Calculated properties

r²SCAN run on lutetia (Lu₂O₃) in R3̄c, No. 167 finished: volume = 13.6 Å³ per atom [measured: Lu2O3 (I213): volume 13.94 Å³/atom (diffraction)]
r2SCAN+U run on ferroferric oxide (Fe₃O₄) in P2₁/m, No. 11 finished: density = 5.02 g/cm³, energy above competing phases = 35 meV/atom [measured: Fe3O4 (magnetite, Fd-3m): density 5.17 g/cm³]
r2SCAN+rVV10 run on Bi₂O₇W in P1̄, No. 2 finished: largest atomic moment = 0.53 μB, magnetisation = 0.00 T, lead of parallel spins over the best other order = -11 meV per magnetic atom
r2SCAN+rVV10 run on WCu3As4 in Cm finished: energy of formation = 0.01 eV per atom
HSE06+D3 run on cadmium telluride (CdTe) in Pa3̄, No. 205 finished: net moment = 0.00 μB per atom
r2SCAN+U run on MnNiO₆Sc₂ in R3, No. 146 (remark: the magnetic order is undecided) finished: net moment = 0.10 μB per atom
derived from ABINIT (r2SCAN) and from the RPA on formation and cohesion (on r2SCAN's orbitals) run on indium(III) antimonide (InSb) finished: excess of the RPA's formation energy over the functional's = 0.09 eV per atom
r²SCAN run on Al₄BCo₂Mn₂ in P4/mmm, No. 123 finished: volume = 12.2 Å³ per atom
r2SCAN+rVV10 run on AuGeP in R3m, No. 160 finished: density = 7.76 g/cm³, energy above competing phases = 73 meV/atom, cohesive energy = 3.90 eV/atom
HSE06 run on MnSe₂Zn in I4̄2d, No. 122 finished: calculated band gap = 2.95 eV
r²SCAN run on Ba2RuNbO6 in Pm-3m finished: volume = 13.4 Å³ per atom
r2SCAN+rVV10 run on Cl₅GeTaY₃ in Pm, No. 6 finished: volume = 24.4 Å³ per atom
r2SCAN+rVV10 run on AsHfMg₂ in Pm, No. 6 finished: density = 5.92 g/cm³, energy above competing phases = 69 meV/atom, cohesive energy = 3.87 eV/atom, states at Fermi level = 0.36 per eV per atom
GW (G0W0 from r2SCAN) run on KCO3 in P21212 finished: calculated band gap = 8.93 eV
r²SCAN run on MnBe3 in I4/mmm finished: energy above competing phases = 100 meV/atom
r²SCAN run on Nd(CO3)2 in C2/c, (10-1) surface finished: surface energy = 0.38 J/m²
r²SCAN run on Si₃SrW₅ in Pmma, No. 51 (remark: the magnetic order is undecided) finished: net moment = 0.01 μB per atom
r2SCAN+rVV10 run on AsSbSe₄ in P1, No. 1 finished: energy of formation = -0.16 eV per atom
r²SCAN run on H₂Mo₃N in P6̄m2, No. 187 finished: shear modulus = 208 GPa, Young's modulus = 511 GPa
r²SCAN run on wurtzite-derived BeCN₂ finished: volume = 6.1 Å³ per atom
r²SCAN run on Hf2Nb2Fe4Ge3Si4 in I4/mmm finished: largest atomic moment = 1.94 μB, magnetisation = 0.00 T, size of the spin polarisation at Fermi level = 0.00 %, lead of parallel spins over the best other order = -55 meV per magnetic atom
r²SCAN run on Ga₂O₂Zn in Pbca, No. 61 finished: calculated band gap = 1.06 eV
r²SCAN run on Ba₂CuNbO₆ in I4₁/amd, No. 141 finished: volume = 13.2 Å³ per atom
r²SCAN run on Cu2FeAlSe4 in I-42m finished: energy of formation = -0.54 eV per atom